When Hg(In) in InZn2PN4 (space group Pmn2_1) (1/4 substitution) is calculated with SOGGA (remark: doubtful: the moment doesn't fit the electron count, so bands are partly filled on this k-mesh), the computed largest gap near E_F is 1.288 eV and the computed energy gap between occupied and unoccupied states is 0.000 eV. We ran WC on Ag4TeSe5 (space group I4/m) and found that its electronic density of states near the Fermi level (within about 0.4 eV) is 0.462 states/eV per atom. When S(O) (site 12 of 13) in V3Ta3O13 (space group Cm) (1/26 substitution) is calculated with r2SCAN meta-GGA, the net spin magnetization integrated over the cell is 8 μ_B and the maximum site-projected spin moment is 1.412 μ_B. When neutral V(Te) (5-fold site) in β-TeI (space group C2/m) (24-atom simulation cell) is calculated with HSE06+D3(BJ) (remark: doubtful: the k-points may have missed a band edge, or a crossing of bands), the computed energy gap between occupied and unoccupied states is 0.132 eV. We ran HSE06+D3(BJ) on Cl(S) (next to 2 Sn and 1 Ti) in Sn2TiZrS8 (space group P2/m) (1/16 substitution) and found that its electronic density of states near the Fermi level (within about 0.4 eV) is 0.115 states/eV per atom. When neutral V(Nb) (site 1 of 2) in Sn2MoNb5 (space group P-4m2) (32-atom simulation cell) is calculated with SG4, the electronic density of states near the Fermi level (within about 0.4 eV) is 0.956 states/eV per atom. We ran rVV10 on neutral Sn(Ta) (site 2 of 2) in SnTa3 (space group P4/mmm) (32-atom simulation cell) and found that its electronic density of states near the Fermi level (within about 0.4 eV) is 0.647 states/eV per atom. We ran HSE06 hybrid DFT on Cu(Zn) (site 4 of 4) in Zn4Hg3Te7 (space group Cm) (1/12 substitution) and found that its computed largest gap near E_F is 0.799 eV and its computed energy gap between occupied and unoccupied states is 0.000 eV. We ran SevenNet-0+D3(BJ) (machine-learned potential) on AlGa4BAs4Sb2 (space group Cm) and found that its E_form is -0.14 eV/atom. When Ta3AsP2(11-20) surface (space group P-6m2) (film thickness 8.3 Å) is calculated with r2SCAN+SOC, the WF is 4.33 eV. When a neutral In vacancy (next to 1 Ag, 6 In and 5 Ni) in Ni5AgIn9 (space group P31m) (30-atom cell, from the pure elements) is calculated with PET-OMat-S (machine-learned potential), the formation energy is 1.28 eV. When a (100) film of MoCs2OF5 (thickness ≈ 10 Å, indexed as {110} in the underlying cubic cell) is calculated with HSE06 hybrid DFT, the EA is 3.09 eV. We ran r2SCAN+rVV10 on orthorhombic SnCd2O4 and found that its volume is 12.5 Å³/atom. As measured, SnCd2O4 (Pbam) has a volume of 12.51 Å³/atom (diffraction). We ran r2SCAN meta-GGA on B(N) (next to 6 Nb) in MoNb3N4 (space group P-6m2) (1/16 substitution) and found that its cell parameter a is 2.965 Å, its lattice constant c is 11.11 Å, its average distance from the impurity site to the 6 nearest atoms is 2.202 Å and its ΔV_atom/V_atom is 0.652 %. We ran r2SCAN+D3(BJ)-ATM on F(O) (site 3 of 6) in VIn2ZnO6 (space group P1) (1/18 substitution) and found that its net spin magnetization integrated over the cell is 4 μ_B and its maximum site-projected spin moment is 1.598 μ_B. We ran HSE06 hybrid DFT on HgO (space group P3_221) and found that its computed largest gap near E_F is 2.419 eV and its computed energy gap between occupied and unoccupied states is 2.419 eV. Measurements on HgO (Pnma) find a band gap of 2.19 eV (powder, photoconductivity).